Computed values

PBEsol, at 300 K with vibrations gives tetragonal ZrNi<sub>4</sub>Al<sub>8</sub> [I4/mmm] a vibrationally corrected PBEsol equilibrium volume at 300 K of 13.86 A^3/atom.
PBEsol, at 300 K with vibrations predicts that tetragonal Sc<sub>2</sub>Pt<sub>5</sub>Be<sub>2</sub>Al [P4/mbm] has a vibrationally corrected PBEsol equilibrium volume at 300 K of 14.38 A^3/atom.
PBEsol, at 300 K with vibrations gives Ba2ClF3 [P4/nmm] a vibrationally corrected PBEsol equilibrium volume at 300 K of 21.34 A^3/atom.
PBEsol, at 300 K with vibrations predicts that Cd3BeS4 [I-42m] has a vibrationally corrected PBEsol equilibrium volume at 300 K of 21.66 A^3/atom.
PBEsol, at 300 K with vibrations predicts that Li2RhPb [F-43m] has a vibrationally corrected PBEsol equilibrium volume at 300 K of 16.14 A^3/atom.
PBEsol, at 300 K with vibrations gives triclinic Zn<sub>2</sub>Hf<sub>5</sub>O<sub>11</sub>F<sub>2</sub> [P1] a vibrationally corrected PBEsol equilibrium volume at 300 K of 11.35 A^3/atom.
PBEsol, at 300 K with vibrations predicts that ZnP2 [Pna21] has a vibrationally corrected PBEsol equilibrium volume at 300 K of 19.50 A^3/atom. In experiments on ZnP2 (P41212), the volume is 19.99 Å³/atom (diffraction).
PBEsol, at 300 K with vibrations predicts that Sc2Al [P63/mmc] has a vibrationally corrected PBEsol equilibrium volume at 300 K of 20.90 A^3/atom.
PBEsol, at 300 K with vibrations gives Li3Ru6Zn2P6 [I4/mmm] a vibrationally corrected PBEsol equilibrium volume at 300 K of 14.63 A^3/atom.
PBEsol, at 300 K with vibrations predicts that cubic CsPaSe<sub>3</sub> [Pm-3m] has a vibrationally corrected PBEsol equilibrium volume at 300 K of 32.84 A^3/atom.
PBEsol, at 300 K with vibrations gives tetragonal CsKSrWO<sub>5</sub> [P4/nmm] a vibrationally corrected PBEsol equilibrium volume at 300 K of 17.53 A^3/atom.